compound  space group  case  theory  remark  result  measured
trigonal F3Lu  #164  -  r2SCAN  -  static dielectric constant 10.2  F3Lu (Pnma): static permittivity = 9.093 (along a, 295 K, polarized infrared reflectance)
orthorhombic AlAsO4  #65  -  r2SCAN+D3(BJ)  -  calculated direct band gap 2.271 eV  -
Zn2OS  I-42d  -  MACE-MPA-0 (machine-learned potential)  -  Voigt–Reuss–Hill shear modulus 33.21 GPa; Young's modulus (Voigt–Reuss–Hill average) 88.24 GPa; second-order elastic constant C11 111.6 GPa; second-order elastic constant C12 71.84 GPa; second-order elastic constant C13 74.14 GPa; second-order elastic constant C33 109.3 GPa  -
trigonal BeMg2P2  #156  -  GLLB-SC  -  hole eff. mass (directional harmonic avg.) 0.487 m_e  -
Ni5Al3  Cmmm  +2% biaxial strain in the (100) plane  optB88-vdW  -  lowest optical-branch frequency at the BZ center (negative for an imaginary mode) 98.14 1/cm  -
tetragonal AlBi4In4P  #119  -  PET-OMAD-S (machine-learned potential)  without LO-TO splitting  highest phonon wavenumber at q = 0 (without LO–TO splitting) 276 1/cm  -
monoclinic ordered Cs1.5K0.5AuAs0.5P0.5  #6  under biaxial strain of +1% in the (001) plane  r2SCAN  without LO-TO splitting  highest phonon wavenumber at q = 0 (without LO–TO splitting) 289 1/cm  -
monoclinic ordered GeS0.5Se0.25Te0.25  #8  -  r2SCAN  doubtful: it relaxed to a cell whose proportions differ from the given one's by over 8%  electron effective mass 0.22 m_e  -
V2MoSi2  P4/mbm  -  MACE-MPA-0 (machine-learned potential)  without LO-TO splitting  highest phonon wavenumber at q = 0 (without LO–TO splitting) 459 1/cm  -
2H-Se2V  -  -  LDA  doubtful  average volume per atom 18.5 A^3/atom  -
trigonal C3Hf2Nb  #164  +1.6% strain applied along the [0001] axis  r2SCAN  without LO-TO splitting  highest phonon wavenumber at q = 0 (without LO–TO splitting) 640 1/cm  -
trigonal AuCu2Sn2  #156  -  PET-OMat-S (machine-learned potential)  -  lowest optical-branch frequency at the BZ center (negative for an imaginary mode) 37.23 1/cm  -
Al3P2Sb  P3m1  -0.8% uniaxial strain along [11-20]  LDA  doubtful: the gap is so narrow that the bands may be crossed or inverted  calculated direct band gap 0.621 eV  -
monoclinic CuS2Y  #10  -  PBEsol  -  bulk elastic modulus 74 GPa  -
SrMgS2  P4/mmm  -  r2SCAN  -  hole eff. mass (directional harmonic avg.) 0.497 m_e  -
orthorhombic NbP  #63  -  r2SCAN  -  average volume per atom 15.4 A^3/atom  -